Zr3Cu [Pm-3m], -0.5% uniaxial strain along [111] / DFT (r2SCAN) / volume per atom 19.9 Å³/atom
tetragonal ordered In₀.₇₅Al₀.₂₅P [No. 115] / DFT (PBEsol) (remark: doubtful) / average high-frequency dielectric constant 10.53 / directionally averaged long-wavelength refractive index 3.246
orthorhombic TaVRe [No. 74] / DFT (PBE) / electronic DOS in a window of about ±0.2 eV centered on the Fermi energy 0.882 states/eV per atom
orthorhombic Ag₁₂Sn₃Sb [No. 25], [100] axis strained uniaxially by -1.5% / DFT (r2SCAN) (remark: doubtful) / electronic DOS in a window of about ±0.4 eV centered on the Fermi energy 0.241 states/eV per atom
hexagonal zirconium nitride (ZrN) [No. 194] / DFT (PBE) / a-axis length 3.185 Å / lattice constant c 5.481 Å / mass per unit volume 7.258 g/cm3 / average nearest-neighbor distance 2.293 Å / min. N–1NN distance 2.293 Å / longest N bond length in the first coordination shell 2.293 Å; vs lab value: ZrN (cubic, Fm-3m): density = 7.09 g/cm³ (298 K)
tetragonal ordered MgZr₀.₅Ti₀.₅O₃ [No. 123], external pressure of 5 GPa / DFT (PBE) / volume per atom 12.2 Å³/atom
BaH2Cu3V2O10 [C2/m], +2% biaxial strain in the (010) plane, other dimensions held / DFT (PBEsol) / average nearest-neighbor distance 1.643 Å / min. Cu–1NN distance 1.908 Å / longest Cu bond length in the first coordination shell 1.990 Å
1T-HfS2 [P-3m1] / PBE+D3(BJ) / bulk modulus B 40 GPa; vs lab value: bulk modulus = 31.9 GPa
chalcopyrite beryllium silicon nitride, [001] axis strained uniaxially by +1.2% / DFT (r2SCAN) / volume per atom 8.4 Å³/atom; vs lab value: unstrained BeSiN2 (Pna21): volume = 8.36 Å³/atom (diffraction)
orthorhombic lead bromide (PbBr₂) [No. 62], fixed PbCl₂ cell / DFT (PBEsol) (remark: without LO-TO splitting) / highest Γ-point phonon frequency 164 cm-1
γ-silicon nitride / DFT (PBEsol) / mass per unit volume 4.009 g/cm3 / average nearest-neighbor distance 1.807 Å / a-axis length 7.746 Å / d_avg (Si site to first-shell neighbours) 1.855 Å; vs lab value: density = 3.93 g/cm³ (cubic spinel, approximate, high-pressure phase metastable at ambient pressure), a = 7.8 Å (γ, powder, X-ray diffraction)
tetragonal Fe₂IrNi₅ [No. 139], external pressure of 8 GPa / optB88-vdW / electronic DOS in a window of about ±0.2 eV centered on the Fermi energy 0.895 states/eV per atom / spin polarization around the Fermi energy -33.34 % / maximum site-projected spin moment 2.847 Bohr magnetons
MnCo3PbGa3 [R3], -1% biaxial strain in the (0001) plane / DFT (PBEsol) / maximum site-projected spin moment 2.995 Bohr magnetons / strain-induced change in total energy 1.310 meV per atom / average in-plane stress (tensile positive) -1.508 GPa
Al6N5Sb [Cm] / DFT (PBEsol) / formation energy from the elements -1.00 eV atom⁻¹
rhombohedral In₃Ga₄P₇ [No. 160], biaxial ε_∥ = -4.5%, (0001) plane / DFT (PBEsol) / strain perpendicular to the (0001) plane 2.470 %
monoclinic LaYSc₂O₆ [No. 6] / WC (remark: doubtful) / directional harmonic mean hole mass ⟨1/m_h*⟩⁻¹ 2.263 m_e
trigonal CoZnOS [No. 156], biaxial ε_∥ = -2.4%, (0001) plane / DFT (PBEsol) / strain perpendicular to the (0001) plane 1.768 %
tetragonal BaPdO₂ [No. 123] / DFT (r2SCAN) / formation energy from the elements -1.76 eV atom⁻¹
cubic carbon dioxide (CO₂) [No. 225] / SevenNet-l3i5 (machine-learned potential) / formation energy from the elements 2.07 eV atom⁻¹
rhombohedral bismuth sulfide (Bi₂S₃) [No. 166] / PET-OMat-S+D3(BJ) (machine-learned potential) (remark: without LO-TO splitting) / highest Γ-point phonon frequency 262 cm-1
β-pyrochlore CsOs₂O₆, +3% (001) biaxial strain, out-of-plane dimension fixed / PET-OMAD-S (machine-learned potential) / strain-induced change in total energy 24.55 meV per atom / average in-plane stress (tensile positive) 8.461 GPa
CuCoS2 [P-6m2] / DFT (LDA) (remark: doubtful: it includes the strain energy of another functional's geometry) / formation energy from the elements -0.21 eV atom⁻¹
rhombohedral carbon (C) [No. 166] / hybrid DFT (HSE06) / calculated band-gap energy 0.00 eV; vs lab value: C (diamond, Fd-3m): band gap = 5.45 eV (298 K)
tetragonal ordered Hf₀.₅Zr₀.₅SiO₄ [No. 119], biaxial ε_∥ = +1.5%, (001) plane / DFT (LDA) / volume per atom 10.8 Å³/atom